First-principles data

Crystal, Symmetry, System, Functional, Remark, Result, observed
gupeiite (triiron silicide), -, -, PET-OMat-S (machine-learned potential), -, volume per atom 10.9 Å³/atom, volume = 11.34 Å³/atom (diffraction)
rhombohedral perovskite potassium niobium oxide, -, +1.5% uniaxial strain parallel to [11-20], DFT (PBEsol), -, computed direct band gap 2.853 eV, -
Sr4As, No. 221, -, r2SCAN meta-GGA, "doubtful: the average over energy may be far from the value at the Fermi level itself, and can even change the other way", average DOS within approximately ±0.2 eV of the Fermi level 1.227 states/eV per atom, -
Ba3BSbO3, No. 194, -, r2SCAN meta-GGA, -, volume per atom 24.8 Å³/atom, -
NaCd2InSe4, No. 121, -, r2SCAN meta-GGA, -, ε∞ (isotropic average) 5.651; polarization-averaged long-wavelength refractive index 2.377, -
HgAlTeI, P3m1, -, WC, -, directional harmonic mean hole mass ⟨1/mh*⟩⁻¹ 0.854 mₑ, -
Ga2Al2PSb2As, C2, -, HSE06 hybrid DFT, -, ΔHf -0.40 eV per atom, -
TiMo5Si4, No. 123, -, r²SCAN+D3(BJ)-ATM, -, computed band gap 0.00 eV, -
NbRuCu4, F-43m, -, SevenNet-0 (machine-learned potential), -, volume per atom 13.0 Å³/atom, -
YPdAuAg, No. 119, -, PBEsol+SOC, -, average DOS within approximately ±0.2 eV of the Fermi level 0.496 states/eV per atom; average vF 4.593 10⁵ m/s, -
LaTaPO, No. 129, -, HSE03+SOC, -, computed band gap 0.00 eV, -
CsAuCdSe2, No. 67, -, DFT (PBEsol), without LO-TO splitting, highest phonon wavenumber at q = 0 (without LO–TO splitting) 233 cm⁻¹, -